DFT results

r²SCAN run on β-ditantalum nitride finished: shear modulus = 162 GPa, Young's modulus = 412 GPa; vs experimental value: Ta2N (P63/mmc): Young's modulus 400 GPa (film, vacuum annealed at 600 C, on sapphire, nanoindentation)
r²SCAN run on cubic perovskite cesium calcium fluoride in Pm3̄m, #221 finished: shear modulus = 31 GPa, Young's modulus = 78 GPa; vs experimental value: shear modulus 30.6 GPa (Voigt average of measured elastic constants)
r²SCAN run on Mg₃Co₄ZnSnGe₃ in P4/nmm, #129 finished: shear modulus = 52 GPa, Young's modulus = 132 GPa
r²SCAN run on CsPb₃O₆ in Cmcm, #63 finished: shear modulus = 17 GPa, Young's modulus = 44 GPa